First-principles data

PET-OMat-S (machine-learned potential) predicts that Ba2AuAs (space group R-3m) has a bulk modulus of 22 GPa.
DFT (PBEsol) predicts that VWCN (space group R-3m) has a bulk modulus of 315 GPa.
r2SCAN+rVV10 gives MgAgBi (space group P4/nmm) a formation energy of -0.1 eV per atom.
DFT (PBEsol) predicts that Al2BiSbO8 (space group Immm) has a volume of 11 Å³ per atom.
rVV10 gives MnGaGe (space group P4/nmm) (-1.2% biaxial strain in the (100) plane) a density of states within about 0.2 eV of the Fermi level of 0.645 states/eV per atom, a spin polarisation near the Fermi level of -29.50 % and a largest spin moment on one atom of 1.926 μB. In experiments on unstrained MnGaGe (Cu2Sb type, P4/nmm), the ordered moment is 1.66 μB (for Mn, M(I) site).
PET-OMat-S (machine-learned potential) gives TaMoSiC3 (space group P3m1) (remark: without LO-TO splitting) a highest zone-center phonon frequency of 709 cm⁻¹.
DFT (PBEsol) predicts that Ga3Al3P4Sb2 (space group Pmm2) has a hole mass (harmonic mean over directions) of 0.269 m_e, a shear modulus (Hill average) of 41.29 GPa, a Young's modulus (Hill average) of 104.1 GPa, a Poisson's ratio (Hill average) of 0.261 and a Vickers hardness (empirical estimate) of 6.234 GPa.
DFT (r2SCAN) gives BeZnTe2 (space group P-4m2) (+1.5% uniaxial strain along [001]) an energy relative to the unstrained cell of 1.046 meV/atom and a uniaxial stress, positive in tension of 0.903 GPa.
DFT (LDA) gives InGa4AlP6 (space group P3m1) a hole mass (harmonic mean over directions) of 0.314 m_e.
r2SCAN+D3(BJ)-ATM predicts that Fr2CuAgTiSe4 (space group C222) has a theoretical smallest direct gap of 1.994 eV.
SevenNet-l3i5 (machine-learned potential) predicts that Ba2CuTeO6 (space group I4/mmm) has a volume of 14 Å³ per atom. In experiments on Ba2CuTeO6 (I4/m), the volume is 13.50 Å³/atom (diffraction).
DFT (PBEsol) gives ordered Ge0.8Si0.2 (space group I4/mmm) a density of 5.832 g/cm³, a mean distance to the nearest neighbour of 2.643 Å, a lattice constant a of 7.237 Å, a lattice constant c of 3.464 Å and a mean distance from the Ge site to its 12 nearest neighbours of 3.047 Å.
HISS predicts that BaAu2P4 (space group Fddd) (+1% biaxial strain in the (010) plane) has a theoretical smallest direct gap of 1.353 eV, an energy relative to the unstrained cell of 0.780 meV/atom and a mean in-plane stress, positive in tension of 0.543 GPa.
PET-OMAD-S (machine-learned potential) predicts that Pd2CuSn4 (space group R-3m) (+5.4% shear strain between [0001] and [1-100]) has an energy relative to the unstrained cell of 6.669 meV/atom and a shear stress of 1.924 GPa.
EAM (force field) predicts that C16 Zr2Ni (+1.5% uniaxial strain along [110]) has a volume of 18 Å³ per atom. In experiments on unstrained Zr2Ni (I4/mcm), the volume is 18.32 Å³/atom (diffraction).
DFT (r2SCAN) predicts that LaPt4Ag (space group F-43m) has an electron-phonon coupling constant λ of 0.810 and an electrons' mean free path at 300 K of 3.712 nm.